compound	space group	system	theory	volume [Å³ per atom]	experiment
Cu₄Zn₅	No. 139	-	r2SCAN	12.7	-
Nb₂MoO₈	No. 35	(001) biaxial strain, ε = +1%	HSE06	14.0	-
monoclinic Cu₂SiS₃	-	-	r2SCAN	17.4	-
Ca2ScAsO6	Fm-3m	-	SevenNet-0 (machine-learned potential)	11.8	-
beta-tellurium trioxide	-	uniaxial strain ∥ [0001]: -0.8%	HSE06	11.5	unstrained TeO3 (R-3c): volume = 11.27 Å³/atom (diffraction)
Ba₂Cu₂Cd₂Te₅	No. 2	-	PBEsol	30.2	-
Au8Li	I4/mmm	-	HISS	17.0	-
Ru₂CoNiSi₄	No. 65	(010) biaxial strain, ε = +1%	SevenNet-0 (machine-learned potential)	12.1	-
β-beryllium oxide	-	uniaxial strain ∥ [100]: -2%	MACE-MPA-0 (machine-learned potential)	7.2	unstrained BeO (P42/mnm): volume = 6.97 Å³/atom (diffraction)
double perovskite Ba₂CdWO₆	-	-	PBEsol	14.5	-
HfNiGe₂	No. 31	(100) biaxial strain, ε = +1.5%	PET-OMAD-S (machine-learned potential)	15.9	-
Ag₁₂CuIn₃	No. 123	-	SevenNet-l3i5 (machine-learned potential)	18.5	-
Pd₄FeNi₄	No. 139	-	PBEsol	12.5	-
C₁₈H₄F₄N₄S₄	No. 2	under 2 GPa	HSE06+D3	11.2	C18H4F4N4S4 (P-1) at ambient pressure: volume = 12.15 Å³/atom (93 K, diffraction)
TiPt3S3Te4Se	Cm	+1.6% biaxial strain in the (100) plane	rev-vdW-DF2	22.9	-
SbAs3Se6	P21/m	-0.8% uniaxial strain along [100]	r2SCAN+D3(BJ)	25.4	-
C₁₆H₈F₆O₆S₂	No. 2	under 0.5 GPa	HSE06+D3	10.9	C16H8F6O6S2 (P-1) at ambient pressure: volume = 11.34 Å³/atom (100 K, diffraction)
Mo₅Ga₂C₃	No. 166	-	r2SCAN	12.7	-
Zr3Nb3Ir2	Pmm2	-	r2SCAN+D3(BJ)-ATM+SOC	18.1	-
NbAs₂ (niobium diarsenide)	No. 12	(100) biaxial strain, ε = -1%	PBEsol	17.4	unstrained NbAs2 (C2/m): volume = 18.01 Å³/atom (295 K, diffraction)
UReB₃	No. 194	-	r2SCAN+SOC	11.3	volume = 11.40 Å³/atom (diffraction)
anti-Ruddlesden–Popper Ca₄As₂O	No. 139	(100) biaxial strain, ε = +1.5%	PET-MAD-S 1.6 (machine-learned potential)	23.1	-
C₁₀H₂F₄O₂S	No. 2	-	HSE06+D3(BJ)	12.1	volume = 11.88 Å³/atom (120 K, diffraction)
Bi₄Se₃Te₃	No. 160	-	rev-vdW-DF2	31.8	-
V₃Zn₂	No. 139	uniaxial strain ∥ [110]: +1%	r2SCAN	13.4	-
Ba₃RhC₃N₃	No. 176	-	r2SCAN	21.6	-
PtPd₂Au	No. 123	(001) biaxial strain, ε = +2%	r2SCAN	15.7	-
SrCa₃MgIn₃	No. 166	R3̄m chemical order, 50% hetero-pairs	SevenNet-0 (machine-learned potential)	30.4	-
Ta₂Se	No. 129	(001) biaxial strain, ε = -1%	rVV10	19.6	unstrained Ta2Se (P4/nmm): volume = 18.67 Å³/atom (diffraction)
Mg₂STe	No. 115	-	HSE06	27.7	-
Ni₂Pd₂Sn₃	No. 38	-	PBEsol	17.4	-
Si₂CGe	No. 35	-	PBEsol	15.0	-